DFT results

- tetragonal lead(II) tungstate (001) surface, 12.3 Å slab: DFT (PBEsol) ionization energy 7.35 eV
- elemental phosphorus (P), Sn(P) defect in a sheet, substituted fraction x = 1/32: r2SCAN meta-GGA (remark: doubtful) workfunction 6.03 eV
- B1 sodium bromide (001) surface, 14.8 Å slab: HSE06@PBE ionization energy 7.19 eV
- Mg2Zn2S3Se (11-20) surface [No. 156], 3.9 Å slab: r2SCAN meta-GGA γ_surf 0.46 J m-2
- Ga2AlPAs2 [P3m1], (11-20) surface, 4.0 Å film: PBE+D3(BJ) E_vac − E_CBM 3.68 eV
- Au8PbGe3 [No. 115]: r2SCAN meta-GGA mass density 13.51 g/cm3, Pb–neighbour distance averaged over the 16 closest atoms 3.416 Å, Ge–neighbour distance averaged over the 16 closest atoms 3.327 Å
- Sn2Ge3Se2Te3 [Cm]: DFT (PBEsol) mean atomic volume 26.5 A^3/atom
- HAlO2 [Pa-3], (001) surface, 11.9 Å film: HSE06@PBE ionization energy 8.30 eV
- zinc blende SnGe (110) surface, 6.6 Å thick hydrogen-passivated film: rev-vdW-DF2 calculated bandgap 0.76 eV
- wurtzite-derived magnesium germanium nitride (100) surface, 8.3 Å slab: DFT (PBEsol) avg. NN distance rNN 1.851 Å, extent of the slab's atomic coordinates along the surface normal 6.611 Å, shortest interatomic distance 1.758 Å
- tantalum(III) nitride (TaN) [No. 109]: HSE06 hybrid DFT calculated bandgap 1.04 eV [experiment: TaN (ε, hexagonal, P-62m): band gap = 0 eV (a metal, no gap)]
- vacancy-ordered double perovskite Rb2WCl6, neutral Rb(i) defect, 36-atom cell, μi = μi(pure element): PET-MAD-S 1.6 (machine-learned potential) defect formation enthalpy ΔHf 0.01 eV
- silicon(IV) oxide (SiO2) [No. 4], neutral V(O) defect (site 4 of 4), 36-atom host supercell, O-rich regime: SevenNet-l3i5 (machine-learned potential) defect formation enthalpy ΔHf 5.20 eV
- MoGeSi [I4mm]: DFT (PBEsol) unit-cell parameter a 3.246 Å, cell length c 8.010 Å, mass density 7.737 g/cm3, avg. NN distance rNN 2.618 Å, shortest interatomic distance 2.616 Å
- Ga2TeSe [No. 164], free-standing 2D crystal, 2 monolayers: MS2 ionization energy 5.21 eV
- RuNi [R-3m], Al substituting for Ni, 1 in 16: SevenNet-0 (machine-learned potential) substitution energy E_sub -1.51 eV
- Ti2W2AlC3 [P3m1], Ge substituting for Al (next to 6 Al and 6 Ti), 25% Ge: r2SCAN meta-GGA mean density of states in a window of roughly ±0.4 eV centred on EF 0.310 states/eV per atom
- Sr2ZrHfO6 [No. 87]: SevenNet-0 (machine-learned potential) formation energy -3.35 eV per atom
- zinc blende aluminium nitride: MACE-MPA-0 (machine-learned potential) mean atomic volume 10.7 A^3/atom [experiment: AlN (P63mc): volume = 10.43 Å³/atom (diffraction)]
- GaInAsSb [R3m], neutral As vacancy, 28-atom cell: DFT (PBEsol) calculated max. energy gap near EF 0.361 eV, calculated energy gap between occupied and unoccupied states 0.000 eV
- CSi3 [P3m1], (11-20) surface, 6.8 Å film: DFT-LDA E_vac − E_CBM 4.63 eV
- vacancy-ordered double perovskite Rb2SnCl6 [Fm-3m], (111) surface, 11.7 Å film: DFT (PBEsol) ionization energy 6.89 eV
- fcc indium metal: TPSS mean density of states in a window of roughly ±0.4 eV centred on EF 0.480 states/eV per atom
- TaTiNb2O8 [No. 47]: DFT (PBEsol) (remark: doubtful) formation energy -2.77 eV per atom